compound; space group; case; theory; remark; result; observed
Mg3WRh4; I4/mmm; (100) surface, 4.3 Å film; r2SCAN meta-GGA; -; electron work function 4.03 eV; -
intermetallic Pd6AlSn2; P-62m; (10-10)-oriented surface, 18.2 Å film; SG4; -; electronic density of states near the Fermi level (within about 0.2 eV) 0.333 states/eV per atom; -
ordered Hf0.5Zr0.5STe; -; neutral missing Zr atom in a sheet, 36-atom cell; HSE06 hybrid DFT; -; highest spin moment of any atom 0.566 μB; -
intermetallic SrMgAl4; P6/mmm; -; PET-MAD-S 1.6 (machine-learned potential); -; atomic volume 22.4 Å³/atom; -
barium strontium silicide (BaSrSi3); Amm2; -; DFT (PBEsol); doubtful: the cell and its end members may not have kept one structure; alloy formation enthalpy from the Cmcm parent compounds Sr2Si3 and Ba2Si3 10.85 meV atom⁻¹; -
H-type La2Si2O7; -; Lu substituting for La (site 1 of 4), 1 in 8; HSE06 hybrid DFT; -; ΔE_sub 0.79 eV; -
LaPtGa2Al4; P4/mmm; -; r2SCAN meta-GGA; -; calculated energy band gap 0.00 eV; -
Lu5Si3; P63/mcm; -; HSE06 hybrid DFT; -; electronic density of states near the Fermi level (within about 0.4 eV) 0.384 states/eV per atom; -
gold gallium selenide (AuGa2Se4); P-42m; -; r2SCAN meta-GGA; -; "lattice parameter along the a axis 5.334 Å; cell parameter along the c axis 6.162 Å"; -
rocksalt NaCl; Fm-3m; -; DFT (PBEsol); -; atomic volume 21.8 Å³/atom; volume = 21.99 Å³/atom (293 K, diffraction)
intermetallic ScTiIr; -; film with its surfaces parallel to the (001) planes, about 8 Å thick (on the ordered crystal's own axes), with Y for the outermost Sc; HSE06 hybrid DFT; -; calculated energy band gap 0.00 eV; -
intermetallic Ag3CuIn; Pnma; (100)-oriented surface, 13.9 Å film; HSE06 hybrid DFT; -; electron work function 4.19 eV; -